Formula; Symmetry; System; Theory; Remark; Result; lab value
AgSe₂NbO₇; Cmcm, No. 63; -; r2SCAN+D3(BJ); -; "computed max. energy gap near EF 1.810 eV; computed energy gap between occupied and unoccupied states 1.810 eV"; band gap = 3.12 eV (powder, 295 K, diffuse reflectance)
KBH4; P42/nmc; -; r2SCAN+D3(BJ); -; "computed max. energy gap near EF 6.497 eV; computed energy gap between occupied and unoccupied states 6.497 eV"; -
Hg₃Zn₁₂S₃As₂Se₁₀; Cm, No. 8; short dopant–dopant distance; HSE06 hybrid DFT; doubtful: the run may have ended in a false, metastable or unconverged electronic or spin state; computed max. energy gap near EF 0.653 eV; -
CdZn₃S₂Se₂; Pm, No. 6; -; DFT-LDA; -; "computed max. energy gap near EF 1.057 eV; computed energy gap between occupied and unoccupied states 1.057 eV"; -